| compound | symmetry | system | functional | result | lab value |
|---|---|---|---|---|---|
| monoclinic PbSSeTe2Zn3 | Cm | - | PET-OMat-S (machine-learned potential) | isotropic shear modulus μ (Hill approximation) 13.13 GPa; VRH Young's modulus 35.13 GPa; Poisson's ratio from the Hill-averaged bulk and shear moduli 0.338; longitudinal wave speed cL in a polycrystal 3.077 km/s; polycrystalline shear wave velocity 1.522 km/s; Debye temperature from elastic constants 167.2 K | - |
| IrNi3Ge2Si2 | Pm | - | PET-OMat-S (machine-learned potential) | isotropic shear modulus μ (Hill approximation) 63.18 GPa; VRH Young's modulus 167.2 GPa | - |
| trigonal Al3As5In3P | P3m1 | - | PET-OMat-S+D3(BJ) (machine-learned potential) | isotropic shear modulus μ (Hill approximation) 30.72 GPa; VRH Young's modulus 79.36 GPa; C11 109.2 GPa; C12 42.44 GPa; C13 36.58 GPa; C33 122.6 GPa | - |
| trigonal AlGaSb2 | P3m1 | - | PET-OMAD-S (machine-learned potential) | isotropic shear modulus μ (Hill approximation) 26.27 GPa; VRH Young's modulus 66.81 GPa; C11 84.98 GPa; C12 33.44 GPa; C13 25.14 GPa; C33 101.2 GPa | - |
| ZrSSe | P3m1 | - | rev-vdW-DF2 | isotropic shear modulus μ (Hill approximation) 24.59 GPa; VRH Young's modulus 59.86 GPa; C11 120.8 GPa; C12 24.96 GPa; C13 8.77 GPa | - |
| hexagonal FRb | P63/mmc | - | MACE-MPA-0 (machine-learned potential) | isotropic shear modulus μ (Hill approximation) 5.09 GPa; VRH Young's modulus 14.28 GPa; relative energy (rocksalt phase = 0) 36.10 meV/atom; Poisson's ratio from the Hill-averaged bulk and shear moduli 0.402; longitudinal wave speed cL in a polycrystal 3.163 km/s; polycrystalline shear wave velocity 1.279 km/s | FRb (NaCl structure, Fm-3m): shear modulus 12.84 GPa (polycrystal, 298 K, Voigt-Reuss-Hill average of single-crystal constants, from single-crystal elastic constants), Young's modulus 33.35 GPa (polycrystal, 298 K, Voigt-Reuss-Hill average of single-crystal constants, from single-crystal elastic constants); FRb (rock salt, Fm-3m): Poisson's ratio 0.303 (single crystal, 300 K, Hill average from single-crystal constants, ultrasonic pulse), longitudinal speed of sound 3.42 km/s (polycrystal), transverse speed of sound 1.82 km/s (polycrystal) |
| trigonal MoN2Nb | P-3m1 | - | SevenNet-l3i5 (machine-learned potential) | isotropic shear modulus μ (Hill approximation) 94.54 GPa; VRH Young's modulus 251.5 GPa; C11 377.0 GPa; C12 224.4 GPa; C13 122.6 GPa; C33 525.3 GPa | - |
| rock-salt PbSe | Fm-3m | - | LDA | isotropic shear modulus μ (Hill approximation) 33.38 GPa; VRH Young's modulus 84.54 GPa; C11 153.3 GPa; C12 13.82 GPa; C44 19.38 GPa | shear modulus 25.9 GPa (clausthalite), Young's modulus 64.3 GPa (polycrystal, resonant ultrasound spectroscopy), C11 123.7 GPa (rock salt, 298 K), C12 19.3 GPa (rock salt, 298 K), C44 15.9 GPa (300 K) |
| rhombohedral GaN4Sc2Y | R-3m | R-3m ordering, 20% unlike pairs | SevenNet-l3i5 (machine-learned potential) | isotropic shear modulus μ (Hill approximation) 91.09 GPa; VRH Young's modulus 234.3 GPa; highest Γ-point phonon frequency of the simulation cell 668.7 1/cm; total energy with respect to the R3m configuration with 20% unlike-atom pairs 0.139 meV/atom | - |
| tetragonal NbO6Sr2Ti | P4/mmm | - | SevenNet-l3i5 (machine-learned potential) | isotropic shear modulus μ (Hill approximation) 81.05 GPa; VRH Young's modulus 208.6 GPa; Poisson's ratio from the Hill-averaged bulk and shear moduli 0.287; longitudinal wave speed cL in a polycrystal 7.183 km/s; polycrystalline shear wave velocity 3.928 km/s; Debye temperature from elastic constants 554.3 K | - |
| K2NaYF6 | Fm-3m | - | PBE | isotropic shear modulus μ (Hill approximation) 18.42 GPa; VRH Young's modulus 47.08 GPa; C11 71.86 GPa; C12 17.08 GPa; C44 14.05 GPa | - |
| orthorhombic GeO4Te | Cmmm | - | MACE-MPA-0+D3(BJ) (machine-learned potential) | isotropic shear modulus μ (Hill approximation) 59.82 GPa; VRH Young's modulus 161.1 GPa | - |
| InAgO | P4/mmm | - | MACE-MPA-0 (machine-learned potential) | isotropic shear modulus μ (Hill approximation) 6.69 GPa; VRH Young's modulus 19.53 GPa; C11 94.59 GPa; C12 75.33 GPa; C13 67.60 GPa; C33 143.6 GPa | - |
| rhombohedral C7NbSi6 | R3m | - | MACE-MPA-0 (machine-learned potential) | isotropic shear modulus μ (Hill approximation) 128.7 GPa; VRH Young's modulus 319.0 GPa; C11 390.1 GPa; C12 126.4 GPa; C13 90.86 GPa; C33 436.8 GPa | - |
| SnGeSi14 | P-42m | - | PBE | isotropic shear modulus μ (Hill approximation) 56.97 GPa; VRH Young's modulus 138.7 GPa; C11 140.1 GPa; C12 52.71 GPa; C13 52.76 GPa | - |
| hexagonal CCa3P2Ti | P-6m2 | - | SevenNet-l3i5 (machine-learned potential) | isotropic shear modulus μ (Hill approximation) 16.38 GPa; VRH Young's modulus 45.50 GPa; C11 80.66 GPa; C12 66.86 GPa; C13 54.74 GPa; C33 100.7 GPa | - |